Simulation summary

We ran DFT (PBEsol) on MgLi2TiSe4 in I-4 and found that its volume is 24.4 Å³/atom.

We ran PBEsol+SOC on FeCo2Ni5 in P2/m and found that its computed band gap is 0.00 eV.

When ordered W0.5Mo0.5Pd2 in P4/mmm is calculated with DFT (r2SCAN), the density of states within about 0.2 eV of the Fermi level is 0.715 states/eV per atom, the Drude plasma energy (mean over directions) is 6.659 eV, the Drude plasma energy (in the basal plane) is 7.252 eV, the Drude plasma energy (along c) is 5.277 eV, the resistivity times mean free path, ρλ (mean over directions) is 6.966 10⁻¹⁶ Ω m² and the resistivity times mean free path, ρλ (in the basal plane) is 5.849 10⁻¹⁶ Ω m².

Measurements on CuInS2 (I-42d) at ambient pressure find a band gap of 1.5 eV (optical absorption and thermoreflectance). We ran DFT (r2SCAN) on chalcopyrite CuInS2 in I-42d (pressure: 1.5 GPa) and found that its computed smallest direct gap is 0.449 eV.

We ran hybrid DFT (HSE06) on MnRu2Bi in Fm-3m and found that its bulk modulus is 186 GPa.

When ordered ZnS0.8Te0.2 in I-4 is calculated with DFT (r2SCAN), the volume is 21.1 Å³/atom.

We ran hybrid DFT (HSE06) on AuInTe2 in P1 ((001)-plane biaxial strain: +1.6%) and found that its volume is 34.0 Å³/atom.

We ran r2SCAN+D3(BJ) on La2YF3At6 in Cm and found that its density is 7.299 g/cm³, its mean distance to the nearest neighbour is 2.856 Å, its lattice constant a is 7.361 Å, its lattice constant b is 12.75 Å, its lattice constant c is 8.521 Å and its β of the conventional cell is 106.7 °.

We ran hybrid DFT (HSE06) on Pb4AtI7 in Cm and found that its computed band gap is 2.82 eV.

When Hg2Zn2TeS3 in Cm is calculated with hybrid DFT (HSE06) (remark: doubtful), the hole mass (harmonic mean over directions) is 0.417 m_e.

When BaCu3B2 in P6/mmm is calculated with PET-MAD-S 1.6 (machine-learned potential), the lowest optical phonon at the zone centre (negative if imaginary) is 56.85 cm⁻¹.

When TaSnSe2 in P-6m2 (-2.25% [1-100] uniaxial strain) is calculated with hybrid DFT (HSE06), the lowest optical phonon at the zone centre (negative if imaginary) is 32.07 cm⁻¹.

We ran OFR2 on C2ZnN2S2 in P21/c (remark: doubtful) and found that its hole mass (harmonic mean over directions) is 3.484 m_e.

Experiment gives Sc2MgS4 (Fd-3m) a volume of 21.43 Å³/atom (diffraction). When Sc2MgS4 in R3m is calculated with DFT (r2SCAN), the volume is 22.7 Å³/atom.

We ran sX-LDA on rock-salt SrO in Fm-3m (+1.2% [001]/[110] shear strain) and found that its lowest optical phonon at the zone centre (negative if imaginary) is 239.9 cm⁻¹.

When TiAg2 in Cmmm is calculated with DFT (PBEsol), the Poisson's ratio (Hill average) is 0.358, the longitudinal speed of sound in a polycrystal is 4.361 km/s, the transverse speed of sound in a polycrystal is 2.053 km/s and the elastic Debye temperature is 268.7 K.